DFT results

Q: What does HSE give for Al5P4Sb (R3m) (-0.75% uniaxial strain along [0001])?
A: The volume per atom is 22.0 A^3/atom.

Task: estimate the GGA-PBEsol result for 6H-ZnS (P63mc) (-1.5% uniaxial strain along [11-20]).
Answer: volume per atom 19.1 A^3/atom
Measurements on unstrained ZnS (8-layer polytype, P63mc) find a volume of 19.71 Å³/atom (diffraction).

Task: estimate the GGA-PBEsol result for HgAl4As4S (R3m).
Answer: volume per atom 23.3 A^3/atom

Task: estimate the MACE-MPA-0 (machine-learned potential) result for UAuCu4 (F-43m) (+1.6% uniaxial strain along [001]) (remark: not the ground state).
Answer: volume per atom 15.3 A^3/atom

Task: estimate the GGA-PBEsol result for Ti2InAl (P4/mmm) (-0.8% biaxial strain in the (100) plane).
Answer: volume per atom 16.9 A^3/atom

Task: estimate the HSE result for Sc2Bi2TeSe (P4mm).
Answer: volume per atom 25.9 A^3/atom

Q: What does EAM (force field) give for ZrFeNi6 (P4/mmm)?
A: The volume per atom is 11.7 A^3/atom.

Q: What does r²SCAN give for NiRuF6 (P312) (-3% uniaxial strain along [1-100])?
A: The volume per atom is 11.4 A^3/atom.

Q: What does GGA-PBEsol give for MgAg2SiTeSe3 (Cm) (Cm order with 67% unlike pairs)?
A: The volume per atom is 25.9 A^3/atom.

Q: What does r²SCAN give for B2Al4N3As3 (Cm)?
A: The volume per atom is 15.0 A^3/atom.

Task: estimate the PET-OMAD-S (machine-learned potential) result for Hf2Nb2WC5 (R3m) (R3m order with 20% unlike pairs).
Answer: volume per atom 11.3 A^3/atom

Task: estimate the MACE-MPA-0 (machine-learned potential) result for CaPdCuGa2 (I-4m2) (at 2.5 GPa).
Answer: volume per atom 18.3 A^3/atom

Task: estimate the PET-OMat-S (machine-learned potential) result for La2CoGa8 (P4/mmm) (+1% uniaxial strain along [100]).
Answer: volume per atom 20.3 A^3/atom

Q: What does MACE-MPA-0+D3(BJ) (machine-learned potential) give for InGa3Al4P8 (R3m)?
A: The volume per atom is 20.9 A^3/atom.

Task: estimate the r²SCAN result for Ti8Co4SnSb3 (Cm).
Answer: volume per atom 17.0 A^3/atom

Task: estimate the r²SCAN result for Ba2Au2Sn (C2/c).
Answer: volume per atom 30.3 A^3/atom

Q: What does r²SCAN give for Mn2NbS4 (C2/m) (remark: doubtful: it relaxed to a cell whose proportions differ from the given one's by over 8%)?
A: The volume per atom is 18.4 A^3/atom.

Q: What does r²SCAN give for Sr3Tl (P4/mmm)?
A: The volume per atom is 44.9 A^3/atom.

Q: What does CHGNet 0.3.0 (machine-learned potential) give for Fe5CoRh2 (I4/mmm) (-1.5% biaxial strain in the (001) plane)?
A: The volume per atom is 12.6 A^3/atom.

Task: estimate the r²SCAN result for Hf2ZrMoN2 (Amm2).
Answer: volume per atom 14.6 A^3/atom

Task: estimate the GGA-PBEsol result for InSb (R-3m).
Answer: volume per atom 27.5 A^3/atom
Measurements on InSb (F-43m) find a volume of 33.98 Å³/atom (diffraction).

Task: estimate the EAM (force field) result for Fe6Pt5Ni (Immm).
Answer: volume per atom 12.5 A^3/atom

Task: estimate the SCAN result for Sn5Pb3Si2 (Imm2) (-1.5% biaxial strain in the (010) plane).
Answer: volume per atom 32.8 A^3/atom

Task: estimate the r2SCAN+rVV10 result for PtMoSe3Te (Pm).
Answer: volume per atom 22.7 A^3/atom